Computed values

formula; symmetry; system; theory; remark; calculated widest gap near the Fermi level [eV]; calculated gap between filled and empty levels [eV]; expt.
Ge4CoSi11; Cm; middle impurity pair; HSE03; -; 0.436; 0.436; -
CdZnS2; P63mc; -; BLYP+D3(BJ); -; 1.483; 1.483; -
Al3BN4; Cmc21; neutral point defect Cu_{i}, supercell size: 32 atoms; r2SCAN; -; 2.309; 0.397; -
Na2GeO3; Cm; point defect Sb_{Ge}, 1 in every 6 substituted; r2SCAN; -; 2.005; 0.615; -
HfZr2Se6; P-3m1; -; r2SCAN; -; 0.381; 0.381; -
WSSe; P-3m1; point defect P_{S}, 1 in every 8 substituted; optB88-vdW; -; 0.325; 0.000; WSSe (P3m1): optical gap 1.9 eV (film, 1 layer, 0 K, photoluminescence)
chalcostibite CuSbS2; Pnma; Sn substituting for Sb, 1 in 8; PBE; -; 0.641; 0.000; undoped CuSbS2 (Pnma): band gap 1.5 eV
Ba2ZrTiO6; Fm-3m; neutral point defect V_{Ti}, supercell size: 40 atoms; r2SCAN; doubtful: the moment doesn't fit the electron count, so bands are partly filled on this k-mesh; 1.858; 0.000; undoped Ba2ZrTiO6 (alloy, Pm-3m): band gap 3.3 eV (diffuse reflectance)